First-principles data

Task: estimate the DFT (PBEsol) result for B2 MgAu.
Answer: room-temperature resistivity 5.7 μΩ cm

Q: What does r2SCAN meta-GGA give for titanium (Ti) in Fm3̄m, cubic?
A: The room-temperature resistivity is 39.7 μΩ cm.
Experiment gives Ti (hcp, P63/mmc) a resistivity of 40 μΩ cm (298 K).

Q: What does DFT (PBEsol) give for L12 ScPd₃ in Pm3̄m, cubic?
A: The room-temperature resistivity is 11.4 μΩ cm.

Task: estimate the DFT (PBEsol) result for fluorite-type cobalt disilicide in Fm3̄m, cubic (ε = -3% along [001], all other strain components zero).
Answer: room-temperature resistivity 8.4 μΩ cm
Experimentally, unstrained CoSi2 (fluorite, Fm-3m) has a resistivity of 15 μΩ cm (298 K, approximate).

Task: estimate the r2SCAN meta-GGA result for cubic lutetium dihydride.
Answer: room-temperature resistivity 14.0 μΩ cm
Experimentally, LuH2 (Fm-3m) has a resistivity of 9.3 μΩ cm (cubic fluorite, 295 K, four-probe resistivity).

Q: What does DFT (PBEsol) give for fluorite-type AuGa₂ (uniaxial strain ε = -1.5% along [001])?
A: The room-temperature resistivity is 9.5 μΩ cm.
When unstrained AuGa2 (Fm-3m) is measured, the resistivity is 13 μΩ cm (295 K, quoted from Jan et al.).

Q: What does DFT (PBEsol) give for TaVC in P3m1, trigonal?
A: The room-temperature resistivity is 25.3 μΩ cm.

Q: What does DFT (PBEsol) give for Ti2VCN2 in I4/mmm?
A: The room-temperature resistivity is 24.7 μΩ cm.